Computed values

We ran optB88-vdW on orthorhombic Ta₃NbW₂Cu₂ (Pmm2, no. 25) (remark: doubtful: it includes the strain energy of another functional's geometry) and found that its formation energy is 0.05 eV per atom.
When triclinic C₁₂H₁₀Br₂CdN₂O₄ (P-1, no. 2) is calculated with PBEsol, the calculated smallest direct gap is 2.033 eV.
When rhombohedral TiAlCu₃ (R-3m, no. 166) (R-3m site ordering, fraction of unlike pairs = 57%) is calculated with PBEsol+DMFT, the largest lasting moment of a d shell in the paramagnet is 0.476 μB, the largest instantaneous moment of a d shell is 1.716 μB and the mass enhancement of the quasiparticles is 1.320.
We ran MACE-MPA-0 (machine-learned potential) on L21 TaCo₂Al (-2% biaxial strain parallel to (110)) and found that its energy relative to the unstrained cell is 13.40 meV/atom and its mean in-plane stress, positive in tension is -8.674 GPa.
We ran MACE-MPA-0 (machine-learned potential) on hexagonal LiYbCd (P-6m2, no. 187) and found that its shear modulus (Hill average) is 12.84 GPa, its Young's modulus (Hill average) is 32.49 GPa, its elastic constant C11 is 42.19 GPa, its elastic constant C12 is 16.93 GPa, its elastic constant C13 is 14.22 GPa and its elastic constant C33 is 33.93 GPa.
We ran r2SCAN-L on tetragonal Zr₃Au₂In (P4/mmm, no. 123) (+2% [001] uniaxial strain) and found that its volume is 20.6 Å³ per atom.
We ran SOGGA on Heusler TiRu₂Al and found that its volume is 13.6 Å³ per atom.
We ran r2SCAN on tetragonal Au₃Pd (I4/mmm, no. 139) (at the lattice parameters of Au₃Cu) and found that its bulk modulus is 203 GPa.
We ran rSCAN on BaSnO3 (R-3) (at 10 GPa) and found that its calculated band gap is 3.81 eV. Experimentally, BaSnO3 (perovskite, Pm-3m) at ambient pressure has a band gap of 3.1 eV.
We ran r2SCAN on CdInBr3 (Pnma) (on the lattice of MgInBr3) and found that its hole mass (harmonic mean over directions) is 9.241 m_e.
We ran mBEEF on Sr2CdH6 (P-3m1) and found that its hole mass (harmonic mean over directions) is 0.468 m_e.
When triclinic Zn₃CdGa₂N₂O₄ (P1, no. 1) (+1.5% [100] uniaxial strain) is calculated with PBEsol, the volume is 12.4 Å³ per atom.
When tetragonal Pd₈Ag (I4/mmm, no. 139) (+2.4% biaxial strain parallel to (001)) is calculated with EAM (force field), the volume is 15.1 Å³ per atom.
We ran PBEsol+D3 on rhombohedral BiOF (R-3m, no. 166) and found that its calculated smallest direct gap is 2.841 eV. Experiment gives BiOF (P4/nmm) a band gap of 3.93 eV (powder, diffuse reflectance).
When tetragonal Hf₅AlRh₄ (P4/mmm, no. 123) is calculated with PET-OMat-S (machine-learned potential), the formation energy is -0.72 eV per atom.
When trigonal Hg₂MgSeTe₂ (P3m1, no. 156) is calculated with MS2 (remark: doubtful: it includes the strain energy of another functional's geometry), the formation energy is -0.51 eV per atom.
When fcc Cu (+1.5% [001] uniaxial strain) is calculated with GFN1-xTB (tight binding), the volume is 14.0 Å³ per atom. In the lab, unstrained Cu (Fm-3m) shows a volume of 11.81 Å³/atom (diffraction).
We ran HSE06 on rhombohedral SrMg₂Nb₂O₈ (R3m, no. 160) and found that its volume is 13.9 Å³ per atom.
We ran PBEsol on tetragonal Ag₂ZnSiS₄ (I-4, no. 82) and found that its elastic constant C13 is 63.64 GPa, its elastic constant C33 is 86.22 GPa, its elastic constant C44 is 24.40 GPa, its Poisson's ratio (Hill average) is 0.370, its longitudinal speed of sound in a polycrystal is 4.751 km/s and its transverse speed of sound in a polycrystal is 2.155 km/s.
When hexagonal ZrScGa₄ (P6/mmm, no. 191) is calculated with PBEsol, the density of states within about 0.2 eV of the Fermi level is 0.287 states/eV per atom.
We ran HSE06 on Sr3PbSn2O9 (P-3m1) (at 16 GPa) and found that its lattice constant a is 5.647 Å, its lattice constant c is 6.928 Å, its density is 7.389 g/cm³, its mean distance to the nearest neighbour is 2.148 Å, its shortest distance from O to its first shell of neighbours is 1.973 Å and its longest distance from O to its first shell of neighbours is 2.044 Å.
We ran r2SCAN on rhombohedral CdSnO₃ (R3c, no. 161) (R3 site ordering, fraction of unlike pairs = 100%) and found that its energy relative to the R-3 order with 25% unlike pairs is 15.87 meV/atom.
We ran QSGW on hexagonal Na₂SeS (P6₃mc, no. 186) and found that its calculated band gap is 3.42 eV.
When trigonal Ag₂CdSTe (P3m1, no. 156) is calculated with B3PW91, the calculated band gap is 0.89 eV.